DFT-HSE06 gives ScAl3N4 (Amm2) (+2% biaxial strain in the (010) plane) a calculated smallest direct gap of 4.364 eV. DFT-PBEsol gives zirconium dioxide (ZrO2) (Pbca) a calculated smallest direct gap of 3.804 eV. In experiments on ZrO2 (monoclinic, P21/c), the smallest direct gap is 5.3 eV (electron energy loss spectroscopy). DFT-HSE06 gives B3PAsSb (P3m1) a calculated smallest direct gap of 2.306 eV. HSE06+D3 gives Cl6 Mo1 (P-31m) (at 2 GPa) a calculated smallest direct gap of 1.753 eV. LAK gives Pb4 S2 Se1 Te1 (P4mm) a calculated smallest direct gap of 1.193 eV. DFT-HSE06 gives Ba1 Ca2 O2 Sr1 Te2 (P3m1) a calculated smallest direct gap of 2.741 eV. rev-vdW-DF2 gives Al6 Si5 (R-3c) ((0001) in-plane biaxial strain of -2.4%, no out-of-plane cell relaxation) a calculated smallest direct gap of 0.922 eV. DFT-r2SCAN gives hexagonal barium iodide a calculated smallest direct gap of 3.488 eV. DFT-PBEsol predicts that Cd1 Mg1 P4 Si2 (I-4) has a calculated smallest direct gap of 1.326 eV. DD-r2SCANH gives K1 Mg4 Sb3 (R-3m) (+2% (0001) biaxial strain) a calculated smallest direct gap of 1.558 eV. DFT-HSE06 predicts that ordered Ba0.5Ca0.5As (P-6m2) has a calculated smallest direct gap of 1.130 eV. GW (G0W0 from r2SCAN) predicts that Se1 Sn1 Sr2 Te3 (Ama2) has a calculated smallest direct gap of 2.490 eV.